Computed values

GeC₂O₆ (space group C222)
functional: r²SCAN
computed energy band gap: 5.0 eV

AlGa₄As₅ (space group I4̄)
functional: r²SCAN
average electron effective mass: 0.07 m₀

ZnCu2 (space group I4/mmm), +2% biaxial strain in the (001) plane, other dimensions held
functional: revPBE
remark: doubtful
strain energy: 6.727 meV per atom

Ba₃NbV₂O₉ (space group P1)
functional: PBE+U
heat of formation: -3.1 eV/atom

paraelectric LiNbO₃
functional: GGA-PBE
mean atomic volume: 11 A^3/atom
lab value: volume 10.29 Å³/atom (diffraction)

InGa3PAs3 (space group Pm), -1.5% uniaxial strain along [010]
functional: GGA-PBEsol
longest In bond length in the first coordination shell: 2.582 angstrom
average lateral strain: 0.361 %

Sb₂S₃, 2D slab, +1.6% uniaxial strain along the shortest lattice vector, other dimensions fixed
functional: BLYP
valence band maximum below the vacuum level: 5.8 eV

hexagonal close-packed Rh, under 3 GPa pressure
functional: r²SCAN
average DOS within approximately ±0.2 eV of the Fermi level: 1.607 states/eV per atom
Fermi velocity averaged over the Fermi surface: 3.951 10⁵ m/s

CdZnSeTe (space group P3m1), +0.75% equibiaxial strain in (112̄0)
functional: GGA-PBE
mean atomic volume: 30 A^3/atom

hexagonal CsCdBr₃, +2% axial strain in the [112̄0] direction
functional: r2SCAN+D3(BJ)
computed energy band gap: 3.5 eV
lab value: unstrained CsCdBr3 (P63/mmc): optical gap 4.1 eV (experimental value quoted from earlier work)

In₄Se₃S (space group P3m1)
functional: PBE0@PBE
computed energy band gap: 1.8 eV

TaNb₄C₅ (space group C2/m), fixed TaNb₄N₅ cell
functional: rSCAN
average DOS within approximately ±0.2 eV of the Fermi level: 0.325 states/eV per atom

Zr₃AlC₂ MAX phase
functional: revPBE
mean atomic volume: 16 A^3/atom

InSbSe₂Te (space group R3m)
functional: PBE+D3(BJ)
D_calc: 6.304 g/cm3
mean NN distance: 2.853 angstrom
unit-cell edge length a: 4.121 angstrom
lattice constant c: 28.05 angstrom
mean distance d_avg of the 6 nearest atoms from the In site: 2.897 angstrom

NiCl₂, 2D slab
functional: GGA-PBE
remark: without LO-TO splitting
highest optical phonon frequency at Γ: 268 cm^-1

TiSi₂O₆ (space group C2), -1% equibiaxial strain in (100)
functional: GGA-PBEsol
unit-cell edge length a: 9.428 angstrom
b-axis lattice constant: 4.916 angstrom
lattice constant c: 5.631 angstrom
D_calc: 2.546 g/cm3
mean NN distance: 1.646 angstrom
shortest Ti nearest-neighbour distance: 1.801 angstrom

ZnTe, +0.75% equibiaxial strain in (001)
functional: PBE+D3
computed energy band gap: 1.2 eV
lab value: unstrained ZnTe (sphalerite, F-43m): band gap 2.2 eV

trigonal Te
functional: PBE+D3(BJ)
unit-cell edge length a: 4.312 angstrom
lattice constant c: 5.973 angstrom
D_calc: 6.609 g/cm3
mean NN distance: 2.915 angstrom
shortest Te nearest-neighbour distance: 2.915 angstrom
longest Te bond length in the first coordination shell: 2.915 angstrom
lab value: a = 4.458, c = 5.925 Å (diffraction), density 6.24 g/cm³ (hexagonal-rhombohedral, metallic)

Fe₃PtB₂ (space group Fmm2)
functional: GGA-PBE
remark: doubtful: it includes the strain energy of another functional's geometry
heat of formation: -0.2 eV/atom

Mg₂Cd₂HgTe₅ (space group P3m1)
functional: GGA-PBEsol
remark: doubtful: it includes the strain energy of another functional's geometry
heat of formation: -0.5 eV/atom

ScAgC₂ (space group P4/nmm), under 4 GPa pressure
functional: GGA-PBE
average DOS within approximately ±0.2 eV of the Fermi level: 0.203 states/eV per atom

Si₇C (space group C2/m), +2.25% equibiaxial strain in (001)
functional: WC
computed energy band gap: 0.0 eV

WMoSe₂Te₂ (space group P3m1), +2.25% equibiaxial strain in (0001)
functional: rVV10
strain energy: 12.03 meV per atom
mean in-plane normal stress in the tension-positive convention: 3.457 GPa

GeTi₃O₈ (space group Pmmm)
functional: revPBE
computed minimum vertical band gap: 1.465 eV

EuZnS₂ (space group R3̄m)
functional: MACE-MPA-0 (machine-learned potential)
elastic modulus C44: 24.25 GPa
Poisson's ratio ν_H in the Hill approximation: 0.391
aggregate compressional wave velocity V_P: 3.903 km/s
polycrystalline transverse sound velocity: 1.649 km/s
elastic-constant Debye temperature T_D: 201.4 K

FeNbO4 (space group Cmcm)
functional: MACE-MPA-0 (machine-learned potential)
remark: without LO-TO splitting
highest optical phonon frequency at Γ: 845 cm^-1
lab value: FeNbO4 (monoclinic, ordered wolframite type, P2/c): highest zone-centre phonon 818 cm⁻¹ (powder, Raman)

Ca₂TiSiO₆ (space group P4/mmm), ordered, space group P4/mmm, 33% unlike pairs
functional: rigid-ion Morse (force field)
ΔE vs. Fm3̄m order: 7.756 meV per atom

ScGaAlN₃ (space group Imm2), +2% equibiaxial strain in (001)
functional: HSE
computed energy band gap: 3.1 eV

Pb₂HfZrO₆ (space group P4/mmm)
functional: GGA-PBE
remark: doubtful
average electron effective mass: 0.26 m₀

AlInP₂ (space group P3m1)
functional: MACE-MPA-0 (machine-learned potential)
heat of formation: -0.2 eV/atom

alpha-V₂O₅
functional: MACE-MPA-0+D3(BJ) (machine-learned potential)
mean atomic volume: 13 A^3/atom
lab value: volume 12.91 Å³/atom (diffraction)

GaAl3B2N6 (space group P3m1), at 12 GPa
functional: LDA
computed energy band gap: 3.7 eV